Computed values

Crystal; Space group; Case; Functional; Result; experiment
Na2Hf6P3Te6; P-31m; -; r²SCAN+rVV10; bulk modulus 51 GPa; -
Co₅Si (01-12) surface; P-3m1; -; r2SCAN meta-GGA; surface formation energy 2.16 J m-2; -
CaO₅Si₂; P2₁/c; -; r²SCAN+rVV10; mean atomic volume 12.0 Å³/atom; CaO5Si2 (C2/c): volume = 10.00 Å³/atom (diffraction)
Os₈Si₂Ti₇V₂; I4/mmm; -; r2SCAN meta-GGA; "crystal density 12.44 g/cm³; E_compound − E_competing phases 81 meV atom⁻¹; cohesive energy 6.81 eV per atom; DOS(E_F) 0.23 per eV per atom"; -
GeTh; I4₁md; -; r2SCAN meta-GGA; ΔE_f -0.53 eV per atom; -
CsIn₂Te₄; P-1; -; r²SCAN+rVV10; total magnetic moment per atom 0.00 μ_B/atom; -
Al2Te5; C2/m; -; r²SCAN+rVV10; "sliding barrier ΔE_slide 2.98 meV Å⁻²; interlayer sliding barrier (at the harder gap if there are two) 2.98 meV Å⁻²"; -
InSc; Pm-3m; -; r2SCAN meta-GGA; mean atomic volume 22.3 Å³/atom; -
Pt₂Zn; P-3m1; -; r2SCAN meta-GGA; calculated band-gap energy 0.00 eV; -
ordered In₀.₂₅Ga₁.₇₅O₃; P-1; -; r²SCANh; mean atomic volume 10.8 Å³/atom; -
O₃PbRb₂; Pnma; -; r2SCAN meta-GGA; mean atomic volume 20.4 Å³/atom; volume = 20.16 Å³/atom (diffraction)
Ba₃GaO; Pm-3m; -; r2SCAN meta-GGA; bulk modulus 36 GPa; -
C₃Cs₃InK₂N₆; P1; -; r²SCAN+rVV10; mean atomic volume 22.4 Å³/atom; -
Al₂Li₂O₁₂Si₃Ti; P2₁; -; HSE06 hybrid DFT; calculated band-gap energy 5.68 eV; -
BiInSe₃; R3m; -; HSE06 hybrid DFT; mean atomic volume 29.3 Å³/atom; -
N₂NbY; P6₃/mmc; -; r2SCAN meta-GGA; mean atomic volume 12.2 Å³/atom; -
MgN₃Ti₂; C2/m; -; r2SCAN meta-GGA; ΔE_f -1.70 eV per atom; -
Ge₂N₃Na; Cmc2₁; -; r2SCAN meta-GGA; "crystal density 4.78 g/cm³; E_compound − E_competing phases -124 meV atom⁻¹; cohesive energy 4.21 eV per atom"; -
Bi₂I₂Sc₃; R-3m; -; r²SCAN+D4; mean atomic volume 30.3 Å³/atom; -
Au₂Ba₂₃O₃₆Pt₁₁; Pm; -; r2SCAN meta-GGA; ΔE_f -2.07 eV per atom; -
Pd₄Se; P-42₁c; -; HSE06 hybrid DFT; ΔE_f -0.29 eV per atom; -
As₂Cd; I4₁22; -; r2SCAN meta-GGA; "shear modulus G 22 GPa; modulus of elasticity 56 GPa"; -
Lu2WO6; P2/c; (013) surface; r2SCAN meta-GGA; IP 6.60 eV; -
BiSe₆Sn₅; Amm2; -; rev-vdW-DF2; mean atomic volume 27.0 Å³/atom; -